| crystal | symmetry | case | method | calculated smallest direct gap [eV] | measured |
|---|---|---|---|---|---|
| GeBi2SeTe3 | - | sheet | PBE0@PBE | 2.017 | - |
| rutile GeO2 | - | under biaxial strain of -1.2% in the (001) plane | GW (G0W0 from PBE) | 3.803 | unstrained GeO2 (rutile, P42/mnm): band gap = 4.68 eV |
| W2Mo2S7Se | P3m1, No. 156 | pressurized to 1.5 GPa | rev-vdW-DF2 | 1.214 | - |
| MgCl2 | P42/mnm, No. 136 | - | HSE06@PBE | 5.948 | MgCl2 (R-3m): band gap = 7.5 eV (estimated from Cl K X-ray emission and absorption spectra) |
| Ba2ZrTiO6 | P4/mmm, No. 123 | - | DFT (PBE) | 2.061 | - |
| MgHgI4 | P-4m2, No. 115 | under biaxial strain of +1.5% in the (001) plane | PBE+D3(BJ) | 1.710 | - |
| MgHgS10 | C2/m | - | PBE+D3(BJ) | 0.238 | - |
| MgAg6Cl8 | Fm-3m | +1.6% biaxial strain in the (110) plane | PW91 | 1.059 | - |
| ZrC | P63mc | - | DFT (PBE) | 0.725 | - |
| cubic Li3Bi | Fm-3m, No. 225 | under biaxial strain of -1.2% in the (001) plane | GW (G0W0 from PBE) | 1.912 | - |
| Si2GeN4 | P21/m, No. 11 | +2% [100] uniaxial strain, lateral dimensions fixed | DFT-LDA | 3.737 | - |
| Rb2Ag2Ti2PN3 | Fmm2, No. 42 | - | r²SCAN0 | 1.941 | - |